{"compound": "monoclinic SrCa4O5", "space_group": "C2/m, no. 12", "system": "(010)-oriented surface, d_slab = 5.1 Å", "method": "HSE06", "theoretical smallest valence-to-conduction band gap at the same k-point [eV]": 2.496}
{"compound": "BiScTe3", "space_group": "R3m", "system": "sheet, 2 layers", "method": "r2SCAN+D3(BJ)", "theoretical smallest valence-to-conduction band gap at the same k-point [eV]": 0.305}
{"compound": "tetragonal Rb2TeCl6", "space_group": "I4/m, no. 87", "method": "LDA", "theoretical smallest valence-to-conduction band gap at the same k-point [eV]": 2.780}
{"compound": "tetragonal PtTe", "space_group": "P4_2/mmc, no. 131", "system": "(101)-oriented surface, d_slab = 10.2 Å", "method": "r²SCAN", "remark": "doubtful: the gap is so narrow that the bands may be crossed or inverted", "theoretical smallest valence-to-conduction band gap at the same k-point [eV]": 0.471}
{"compound": "orthorhombic TiS3", "space_group": "Cmcm, no. 63", "system": "2D sheet, layer count 1", "method": "HISS", "theoretical smallest valence-to-conduction band gap at the same k-point [eV]": 1.472, "hole effective mass m_h* harmonically averaged over directions [m_e]": 0.424, "expt.": "bulk TiS3 (P21/m): band gap = 1.07 eV (optical absorption)"}
{"compound": "Ga2AlBAs4", "space_group": "R3m", "system": "(11-20) surface, 7.7 Å film", "method": "LDA", "theoretical smallest valence-to-conduction band gap at the same k-point [eV]": 1.234}
{"compound": "monoclinic KLiMgO2", "space_group": "C2/m, no. 12", "system": "(100)-oriented surface, d_slab = 9.3 Å", "method": "HISS", "theoretical smallest valence-to-conduction band gap at the same k-point [eV]": 4.758}
{"compound": "tetragonal CsMgBi", "space_group": "P4/nmm, no. 129", "method": "WC", "theoretical smallest valence-to-conduction band gap at the same k-point [eV]": 0.674}
{"compound": "CsGeBiBr6", "space_group": "P312", "system": "(11-20) surface, 14.5 Å film", "method": "HSE06", "theoretical smallest valence-to-conduction band gap at the same k-point [eV]": 3.570}
{"compound": "CsInBr3", "space_group": "P-1", "method": "sX-LDA", "theoretical smallest valence-to-conduction band gap at the same k-point [eV]": 3.336}
{"compound": "tetragonal La5As4Bi", "space_group": "I4/mmm, no. 139", "system": "(110)-oriented surface, d_slab = 6.2 Å", "method": "HSE12s", "theoretical smallest valence-to-conduction band gap at the same k-point [eV]": 0.225}
{"compound": "InAlO3", "space_group": "Pnma", "system": "(100) surface, 5.2 Å film", "method": "HISS+SOC", "theoretical smallest valence-to-conduction band gap at the same k-point [eV]": 3.979}